According to HSE06 hybrid DFT, YPtSb (F-43m) has a theoretical band gap of 0.90 eV. Experimentally, it has a band gap of 0.16 eV (high-temperature resistivity). At the DFT (PBEsol) level, Bi replacing Ge in ZnIn2GeO6 (#148) (sublattice concentration 1/4) (remark: doubtful) shows a total spin moment ms of the cell of 0.482 Bohr magnetons and a maximum site-projected spin moment of 0.079 Bohr magnetons. According to HSE06 hybrid DFT, the (001) face of insoluble anhydrite (calcium sulfate) (7.0 Å thick layer) has a theoretical band gap of 7.13 eV. According to DFT (PBEsol), PdPtGe2 (#26) has an E_f of -0.51 eV per atom.